| compound | space group | system | theory | remark | result | experiment |
|---|---|---|---|---|---|---|
| gallium(III) phosphide (GaP) | R-3m | - | r2SCAN | - | E_f -0.36 eV per atom | GaP (sphalerite, F-43m): formation enthalpy = -0.529 eV/atom (298 K, dissociation pressure) |
| Fe4NiCo3 | Im-3m | Mn-for-Ni substitution (Mn_Ni), 1 in 4 | PBE | - | unit-cell edge length a 5.696 Å; average of the 8 shortest interatomic distances from the doping site 2.460 Å; relative change in mean atomic volume 0.065 % | - |
| Sn4PbSe5 | I4/mmm | - | PET-OMAD-S (machine-learned potential) | - | E_f -0.46 eV per atom | - |
| niobium(IV) carbide (NbC) | P63/mmc | (10-10) surface, 8.0 Å film | PBEsol | - | near-Fermi-level density of states (DOS, window half-width ≈ 0.2 eV) 0.469 states/eV per atom | - |
| ε-GaTe | P-6m2 | sheet, 1 layer | HSE06@PBE | - | conduction band minimum below the vacuum level 3.54 eV | - |
| manganese phosphorus trisulfide (MnPS3) | C2/m | isolated sheet, 1 layer | r2SCAN+rVV10 | not the ground state | calculated band-gap energy 0.86 eV | bulk MnPS3 (monoclinic, C2/m): optical gap = 3.0 eV |
| AlNiY | P31m | Li-for-Ni substitution (Li_Ni) (9-fold site), 1 in 9 | LDA | doubtful: it includes the strain energy of another functional's geometry | substitution energy E_sub 1.38 eV | - |
| FeSi-type PtAl | - | (001) surface, 4.9 Å film | PBEsol | - | surface energy 1.63 J m⁻² | - |
| zinc-blende ZnS | - | - | PBEsol+D3 | - | calculated width of the largest electronic gap close to E_F 2.432 eV; calculated electronic gap between occupied and empty levels 2.432 eV | band gap = 3.7 eV (295 K, optical transmission) |
| 3R-CuLaO2 | - | neutral antisite La on the Cu sublattice (La_Cu), 32-atom cell | HSE06 | - | calculated width of the largest electronic gap close to E_F 2.482 eV; calculated electronic gap between occupied and empty levels 0.000 eV | - |
| Zn5HgTe6 | Cm | (010) surface, 13.0 Å film | PBEsol+D3 | - | IP 5.16 eV | - |
| silicon carbide (SiC) | P63/mmc | neutral antisite Si on the C sublattice (Si_C), 36-atom cell, Si-rich | revPBE | doubtful: it includes the strain energy of another functional's geometry | formation enthalpy 6.33 eV | - |
| Al3Ir | Pm-3m | (111) surface, 13.3 Å film | r2SCAN | doubtful: it includes the strain energy of another functional's geometry | surface energy 1.00 J m⁻² | - |
| NiSeS | P21/c | (001) surface, 5.7 Å film | PET-OMat-S (machine-learned potential) | - | surface energy 0.20 J m⁻² | - |
| AlIn2N3 | P3m1 | - | r2SCAN | - | unit-cell edge length a 3.398 Å; c 16.62 Å | - |
| GaInSc2N4 | I4/mmm | Co-for-Ga substitution (Co_Ga), 1 in 4 | PBE | - | substitution energy E_sub 1.12 eV | - |
| mercuric sulfide (HgS) | P63mc | (10-10) surface, 7.2 Å film | PBEsol | - | conduction band minimum below the vacuum level 4.70 eV | - |
| C54 TiSi2 | Fddd | (010) surface, 8.3 Å film | revPBE | doubtful: it includes the strain energy of another functional's geometry | surface energy 1.74 J m⁻² | - |
| ZrSeTe | R3m | sheet, 2 layers | PBE+D3(BJ) | - | calculated band-gap energy 0.26 eV | - |
| GeSb2Se2Te2 | R3m | isolated sheet, 1 layer | LDA | - | calculated band-gap energy 0.59 eV | - |
| PtRhO4 | Cmmm | - | PBE | - | near-Fermi-level density of states (DOS, window half-width ≈ 0.2 eV) 0.655 states/eV per atom | - |
| ScMo2Ga4 | I4/mmm | - | MACE-MPA-0 (machine-learned potential) | - | E_f -0.31 eV per atom | - |
| calcium fluoride (CaF2) | - | (111)-cut slab, about 9 Å thick | MS2 | - | conduction band minimum below the vacuum level 1.18 eV | - |
| LuScTa2O8 | Cm | - | rSCAN | doubtful: it includes the strain energy of another functional's geometry | alloy formation enthalpy from the C2/m parent compounds LuTaO4 and ScTaO4 8.493 meV atom⁻¹ | - |
| VTi2C3 | Immm | (001) surface, 9.0 Å film | LDA | - | calculated band-gap energy 0.00 eV | - |
| CoMo | P4/mmm | (101) surface, 17.0 Å film | PBEsol | - | vacuum work function 5.10 eV | - |
| wurtzite AlN | P63mc | (11-20) surface, 6.3 Å film | PBE | - | calculated band-gap energy 2.76 eV | bulk AlN (wurtzite, P63mc): band gap = 6.2 eV (298 K) |
| Ti4HfN5 | I4/m | - | PBE | - | unit-cell edge length a 6.825 Å; c 4.329 Å; ρ 7.246 g/cm3; average nearest-neighbour interatomic distance 2.111 Å; minimum distance between any two atoms 2.098 Å | - |
| HfSiO4 | Ima2 | - | r2SCAN | - | calculated band-gap energy 5.09 eV | HfSiO4 (amorphous): band gap = 6.0 eV |
| SnCuAg2 | Pmm2 | Au-for-Ag substitution (Au_Ag) (site 1 of 3), 6.25% Au | PW91 | - | near-Fermi-level density of states (DOS, window half-width ≈ 0.4 eV) 0.275 states/eV per atom | - |
| Li4SSe | R-3m | (11-20) surface, 4.2 Å film | HSE06 | - | calculated band-gap energy 4.10 eV | - |
| GeSb2Se4 | R-3m | (11-20) surface, 9.6 Å film | r2SCAN | doubtful: the cell's symmetry or starting geometry may have kept it from a lower structure | near-Fermi-level density of states (DOS, window half-width ≈ 0.2 eV) 0.266 states/eV per atom | - |